Simulation summary

| Formula | Space group | measured | Method | Remark | Result |
|---|---|---|---|---|---|
| orthorhombic OsPSb | Pmn2_1 | - | DFT-PBE | - | shear modulus (Hill average) 109.1 GPa; Young's modulus (Hill average) 266.4 GPa; Poisson's ratio (Hill average) 0.221; longitudinal speed of sound in a polycrystal 5.425 km/s; transverse speed of sound in a polycrystal 3.246 km/s |
| tetragonal Li2TaNbSe6 | P4/m | - | SevenNet-l3i5 (machine-learned potential) | - | shear modulus (Hill average) 17.02 GPa; Young's modulus (Hill average) 47.12 GPa; elastic constant C11 89.24 GPa; elastic constant C12 67.04 GPa; elastic constant C13 36.29 GPa; elastic constant C33 160.8 GPa |
| rhombohedral barium titanium oxide | - | BaTiO3 (P4mm): Young's modulus 110 GPa (ceramic, poled); BaTiO3 (tetragonal, P4mm): shear modulus 67 GPa (293 K, polycrystal average from single-crystal data), Poisson's ratio 0.332 (polycrystal, 293 K, isotropic average from single-crystal data) | rigid-ion Morse (force field) | doubtful | shear modulus (Hill average) 87.54 GPa; Young's modulus (Hill average) 222.7 GPa; elastic constant C11 227.5 GPa; elastic constant C12 130.5 GPa; elastic constant C44 129.9 GPa; Poisson's ratio (Hill average) 0.272 |
| rhombohedral aluminium oxide (Al2O3) | R-3 | Al2O3 (R-3c): shear modulus 163.2 GPa (295 K, Voigt-Reuss-Hill average of measured elastic constants), Young's modulus 380 GPa (FP fiber) | r2SCAN+rVV10 | - | shear modulus (Hill average) 142.8 GPa; Young's modulus (Hill average) 350.4 GPa; elastic constant C11 496.1 GPa; elastic constant C12 136.7 GPa; elastic constant C13 79.66 GPa |